DFT results

Within DFT (PBEsol), trigonal Hf2O12Rb4SbScSn (P3m1) is found to have a cell volume per atom of 14.0 Å3/atom.

rhombohedral BeCo3P2Si2 (R-3m) was studied in DFT (r2SCAN), where its incompressibility equals 185 GPa.

B1 lanthanum monosulfide was studied in r2SCAN+rVV10, where its ρ_calc equals 5.63 g/cm³, its energy relative to competing phases equals -146 meV per atom, its cohesive energy equals 6.12 eV atom⁻¹ and its electronic density of states at the Fermi level N(EF) equals 0.57 per eV per atom. Experimentally, it has a density of 5.61 g/cm³ (cubic, 298 K) and a cohesive energy of 281 kcal/mol (298 K).

Within DFT (r2SCAN), the (11-1) surface of Ni5B2 (C2/c) is found to have an energy of oxygen adsorption with the regularized-restored SCAN (r²SCAN) functional of -0.92 eV, an energy of nitrogen adsorption with the regularized-restored SCAN (r²SCAN) functional of -1.00 eV and a nitrogen adsorption energy minus oxygen adsorption energy with the r2SCAN meta-GGA functional of -0.08 eV.

Within DFT (r2SCAN), orthorhombic O5TaV (Cmcm) is found to have a formation energy from the elements of -2.83 eV atom⁻¹.

Within the RPA on formation and cohesion (on r2SCAN's orbitals), hexagonal CNRe4 (P-6m2) is found to have a formation energy E_f at the RPA level of -0.05 eV atom⁻¹ and an atomisation energy per atom within the random phase approximation (RPA) of 7.27 eV atom⁻¹.

cubic AsSe3Tb3 (Pm-3m) was studied in r2SCAN+rVV10 (remark: 4f moments left out), where its magnetic moment per atom equals 0.00 Bohr magnetons per atom.

Within DFT (r2SCAN), trigonal As13Ho14Si3 (P-3m1) is found to have a formation energy from the elements of -1.60 eV atom⁻¹.

Within DFT (r2SCAN), monoclinic K2MnPt9Si5 (C2) is found to have a largest atomic magnetic moment of 4.24 μ_B, a magnetization of 0.00 T, an absolute DOS spin polarization at EF of 0.00 % and a magnetic energy difference ΔE = E_other − EFM (lowest-energy other order) of -23 meV per magnetic atom.

Within DFT (r2SCAN), the (0001) surface of HgZr4N3 (P63/mmc) is found to have an E_surf of 1.66 J m⁻².

A (0001)-oriented surface of hexagonal Hf2Re6Y (P63/mmc) was studied in DFT (r2SCAN), where its electron work function equals 2.54 eV.

monoclinic AlCsTe2 (C2/c) was studied in r2SCAN+rVV10, where its formation energy from the elements equals -1.00 eV atom⁻¹.

monoclinic ReRh3W2 (P21/m) was studied in DFT (r2SCAN), where its mean formation energy of a set of vacancies equals 3.04 eV.

The (01-12) surface of Ga15PbSnSb15 (R3m) was studied in r2SCAN+rVV10 (remark: perhaps lowered by a distortion), where its E_surf equals 0.77 J m⁻².

orthorhombic As3Ba3In (Pnma) was studied in r2SCAN+rVV10, where its cell volume per atom equals 33.3 Å3/atom. Measurements on As3Ba3In (Pnma) find a volume of 32.86 Å³/atom (diffraction).

Within DFT (r2SCAN), tetragonal NaS4SiSr4 (P-42m) is found to have a ρ_calc of 3.25 g/cm³, an energy relative to competing phases of 42 meV per atom and a cohesive energy of 4.42 eV atom⁻¹.